Simulation summary

- Ca₃ZnO₄ in I4/mmm, no. 139: DFT-HSE06 calculated smallest direct gap 4.556 eV
- LuCuO₂ in R3̄m, no. 166, -1% (101̄0) biaxial strain: B3PW91 calculated smallest direct gap 4.512 eV
- MgBi4O8 in P-1, +1% biaxial strain in the (001) plane: evGW0@r²SCAN calculated smallest direct gap 2.345 eV
- Na₂ScO₆Br in R3̄, no. 148, lattice parameters set to Na₂ScO₆I values: DFT-r2SCAN calculated smallest direct gap 1.199 eV
- Cs₃RbLi₂P₂ in Pm, no. 6: DD-r²SCANH calculated smallest direct gap 2.192 eV
- Ba₆Bi₃IBr₂ in C2/m, no. 12, lattice parameters set to Sr₆Bi₃IBr₂ values: ωB97X calculated smallest direct gap 4.909 eV
- HgGa₄Sb₄Te in R3m, no. 160, under uniaxial strain of +2% in the [112̄0] direction, other dimensions fixed: DFT-HSE06 calculated smallest direct gap 0.328 eV, energy relative to the unstrained cell 3.553 meV/atom, uniaxial stress, positive in tension 1.860 GPa
- delafossite LaCuO₂, (0001) in-plane biaxial strain of +2.4%, no out-of-plane cell relaxation: DFT-PBEsol calculated smallest direct gap 2.337 eV
- Ca₃W₂O₉ in R3̄m, no. 166: r²SCAN+D3(BJ)-ATM calculated smallest direct gap 2.876 eV
- Li₂ThSnSe₄ in P2/m, no. 10: DD-r²SCANH calculated smallest direct gap 1.839 eV
- YInGe2O7 in C2: mTASK calculated smallest direct gap 5.097 eV
- Zr3GeO8 in I-42m, +2.25% shear strain between [001] and [110]: DFT-HSE06 calculated smallest direct gap 5.924 eV
- CsH₂N in Cm, no. 8, +1% (100) biaxial strain: DFT-HSE06 calculated smallest direct gap 3.150 eV, energy relative to the unstrained cell 0.058 meV/atom, mean in-plane stress, positive in tension 0.155 GPa
- hafnium germanate (HfGeO₄) in Cmmm, no. 65: DFT-HSE06 calculated smallest direct gap 3.420 eV
- ZrSe2 in R-3m, at 4 GPa: r²SCAN0 calculated smallest direct gap 2.466 eV; vs expt.: ZrSe2 (P-3m1) at ambient pressure: smallest direct gap 1.61 eV
- BeO in P42/mnm, +2.4% biaxial strain in the (001) plane, other dimensions held: DFT-HSE06 calculated smallest direct gap 8.684 eV; vs expt.: unstrained BeO (P63mc): band gap 10.6 eV
- K₂AuLiS₂ in C2/m, no. 12: DFT-HSE06 calculated smallest direct gap 3.055 eV, hole mass (harmonic mean over directions) 1.421 m_e
- CdTl₄P₄S in R3m, no. 160: PBE0 calculated smallest direct gap 0.487 eV
- YSc₂AlN₄ in Cmmm, no. 65, (010) in-plane biaxial strain of +3.6%, no out-of-plane cell relaxation: r²SCANh calculated smallest direct gap 1.365 eV
- Cs2RbPF6 in Fm-3m, on the lattice of Cs2RbAsF6: DFT (LDA) calculated smallest direct gap 3.785 eV
- Hg2ZnSe3 in P3m1, at 4 GPa: DFT-HSE06 calculated smallest direct gap 0.501 eV
- H₂CdO₂ in Cm, no. 8, +3% (001) biaxial strain: evGW@r²SCAN calculated smallest direct gap 4.649 eV
- RbSnAlF₆ in P1, no. 1, lattice parameters set to CsSnAlF₆ values: SG4 calculated smallest direct gap 4.852 eV
- AsOF in Pna21: GW (G0W0@PBEsol) calculated smallest direct gap 6.706 eV